Calculated properties

aragonite calcium carbonate by HSE06 hybrid DFT → calculated direct gap Eg^dir 6.23 eV, calculated energy gap including spin-orbit interaction 6.22 eV
Al3CrO6 [R3] by HSE06 hybrid DFT → calculated direct gap Eg^dir 5.65 eV
C28H20CoN8O12 [C2] by HSE06 hybrid DFT → calculated direct gap Eg^dir 2.63 eV
GdScH2Br4 [P-6m2] by HSE06 hybrid DFT → calculated direct gap Eg^dir 3.72 eV
KTl2SbI6 [R3] by r2SCAN+rVV10 → calculated direct gap Eg^dir 2.65 eV, calculated energy gap including spin-orbit interaction 2.26 eV
TmYAg2Te4 [Cmm2] by HSE06 hybrid DFT (remark: 4f levels left out) → calculated direct gap Eg^dir 1.44 eV, calculated energy gap including spin-orbit interaction 1.37 eV, calculated direct band gap with SOC 1.39 eV
FeI3Br4 [Imm2] by r2SCAN+U+rVV10 → calculated direct gap Eg^dir 1.10 eV, calculated energy gap including spin-orbit interaction 0.99 eV
InPS4 [P-42c] by HSE06 hybrid DFT → calculated direct gap Eg^dir 3.40 eV, calculated energy gap including spin-orbit interaction 3.26 eV [observed: InPS4 (I-4): band gap 3.44 eV]
USe2Br2 [C2/m] by HSE06 hybrid DFT → calculated direct gap Eg^dir 2.31 eV
K2TlCrCl8 [P2/m] by HSE06 hybrid DFT → calculated direct gap Eg^dir 2.85 eV, calculated energy gap including spin-orbit interaction 2.57 eV
K2ZnGeBr6 [R3] by HSE06 hybrid DFT → calculated direct gap Eg^dir 3.59 eV, calculated energy gap including spin-orbit interaction 3.51 eV
SrCaFe(PO4)2 [P-1] by HSE06 hybrid DFT → calculated direct gap Eg^dir 4.04 eV
ordered MgSn0.5Ge0.5P2 [I-4] by GW (G0W0 from r2SCAN) → calculated direct gap Eg^dir 2.47 eV, quasiparticle weight at the valence band maximum 0.76, Z factor at the conduction band edge 0.79, calculated energy gap including spin-orbit interaction 2.46 eV, calculated direct band gap with SOC 2.46 eV
AgMnAs2O7 [C2] by HSE06 hybrid DFT → calculated direct gap Eg^dir 1.88 eV
potassium lead tribromide [Cmcm] by r2SCAN+rVV10 → calculated direct gap Eg^dir 3.27 eV, calculated energy gap including spin-orbit interaction 2.43 eV
MnSiF6 [R-3] by HSE06 hybrid DFT → calculated direct gap Eg^dir 6.92 eV
Mn8O21 [P-1] by r2SCAN+U → calculated direct gap Eg^dir 0.40 eV
C11H14ClNOS [P21] by HSE06 hybrid DFT → calculated direct gap Eg^dir 3.61 eV, calculated energy gap including spin-orbit interaction 3.50 eV
KRhHF6 [P1] by HSE06 hybrid DFT → calculated direct gap Eg^dir 2.39 eV
Ca2Zn(PO4)2·2H2O [P-1] by r2SCAN meta-GGA → calculated direct gap Eg^dir 5.95 eV
K3(CO3)F [R-3c] by r2SCAN meta-GGA → calculated direct gap Eg^dir 4.68 eV
NaGaS3 [P21] by HSE06 hybrid DFT → calculated direct gap Eg^dir 3.28 eV, calculated energy gap including spin-orbit interaction 2.94 eV
KCu2InF8 [I422] by r2SCAN meta-GGA → calculated direct gap Eg^dir 2.35 eV
SrGeSe2 [Pmc21] by HSE06 hybrid DFT → calculated direct gap Eg^dir 1.21 eV, calculated energy gap including spin-orbit interaction 1.08 eV